{"formula": "cubic Na3ScF6", "sg": "Ia-3", "xc": "DFT-HSE06", "calculated bandgap [eV]": 8.80}
{"formula": "trigonal BiRh3S6", "sg": "P-31c", "case": "temperature: 900, bands: hse06, carriers: holes, doping: 19", "xc": "strained cells' stresses (r²SCAN)", "longitudinal elastic stiffness given to AMSET [GPa]": 123}
{"formula": "Pt2In2O7", "sg": "Fd-3m", "xc": "DFT-HSE06", "calculated bandgap [eV]": 3.83}
{"formula": "orthorhombic TaIr", "sg": "Pmma", "case": "(001) surface plane", "xc": "DFT-r2SCAN", "surface formation energy [J/m2]": 2.63}
{"formula": "tetragonal TaNi3", "case": "spin-orbit: if heavy", "xc": "the Boltzmann equation for a metal (r²SCAN, scaled by Ziman's formula, with PBEsol's spin-orbit correction)", "electron-phonon resistivity at 77 K in the Ziman approximation [μΩ·cm]": 1.26}
{"formula": "Bi2O3", "sg": "C2/c", "expt.": "Bi2O3 (phase not stated): band gap = 2.8 eV (n-type)", "xc": "r²SCANh", "calculated bandgap [eV]": 3.43}
{"formula": "orthorhombic LuMoO3", "sg": "Pnma", "xc": "r²SCAN+U", "G [GPa]": 65, "Young modulus [GPa]": 175}
{"formula": "cubic TiMn", "sg": "Pm-3m", "xc": "DFT-r2SCAN", "G [GPa]": 53, "Young modulus [GPa]": 133}
{"formula": "monoclinic ZrMo2O8", "sg": "C2/m", "expt.": "ZrMo2O8 (C2/c): volume = 13.00 Å³/atom (diffraction)", "xc": "r²SCAN+rVV10", "atomic volume [Å3/atom]": 14.3}
{"formula": "CoMn3N4", "sg": "C2/m", "xc": "DFT-r2SCAN", "crystallographic density D_x [g/cm^3]": 6.61, "ΔE vs. competing phases [meV per atom]": 54, "crystal binding energy relative to isolated atoms [eV atom⁻¹]": 4.58, "total density of states (TDOS) at E_F [per eV per atom]": 0.25}
{"formula": "rhombohedral MgAlAsSe", "sg": "R3m", "xc": "DFT-HSE06", "ΔE_f [eV atom⁻¹]": -0.96}
{"formula": "triclinic RbBa2Al5Si3O16", "sg": "P1", "xc": "DFT-r2SCAN", "crystallographic density D_x [g/cm^3]": 3.39, "ΔE vs. competing phases [meV per atom]": 50, "crystal binding energy relative to isolated atoms [eV atom⁻¹]": 6.21}
{"formula": "Ti3V5Al", "sg": "Imm2", "xc": "DFT-r2SCAN", "ΔE_f [eV atom⁻¹]": -0.07}
{"formula": "tetragonal Y2Mg3Ru", "sg": "P4/mmm", "xc": "DFT-r2SCAN", "G [GPa]": 32, "Young modulus [GPa]": 80}
{"formula": "rhombohedral CuZnS2", "sg": "R3m", "xc": "r²SCAN, from the optical spectrum", "Drude plasma energy ħω_p [eV]": 2.22}
{"formula": "monoclinic Ni5Al6O14", "sg": "P2/m", "xc": "DFT-r2SCAN", "atomic volume [Å3/atom]": 9.3}